DFT results

compound	space group	system	method	result	expt.
Nb2CN	P-6m2	Cl substituting for C, 1 in 8	GGA-PBEsol	electronic DOS in a window of about ±0.4 eV centered on the Fermi energy 0.366 states/eV per atom	-
Sr2SnP2	Cmc21	-	GGA-PBEsol	V/N 26.7 Å3/atom	-
SrMg2Ag4	I4/mmm	-	r²SCAN	electronic DOS in a window of about ±0.4 eV centered on the Fermi energy 0.349 states/eV per atom	-
Co4PdAl5	P4/mmm	(101) slab, 8.3 Å thin film	r2SCAN+rVV10	magnetization M 0.34 Bohr magnetons per atom	-
Ca2MgCu3Sn4	C222	Li substitutional on Ca, 1 of 6 replaced	r²SCAN	substitution energy 1.74 eV	-
Zr5RhZn4	P4/mmm	(110) slab, 9.4 Å thin film	r²SCAN	electronic DOS in a window of about ±0.2 eV centered on the Fermi energy 0.856 states/eV per atom	-
LaAuZn2In	I-4m2	Mg substituting for In, 1 in 5	BEEF-vdW	electronic DOS in a window of about ±0.4 eV centered on the Fermi energy 0.683 states/eV per atom	-
tetradymite-type Sb2SeTe2	R-3m	Mo substituting for Sb, 1 in 14	HSEsol	calculated widest gap in the density of states around E_F 0.408 eV; calculated energy separation between the highest filled and lowest empty states 0.408 eV; net spin magnetisation per cell 3 μB; max. atomic spin moment m_s 2.281 μB	undoped Sb2SeTe2 (R-3m): band gap = 0.34 eV (296 K, optical transmission)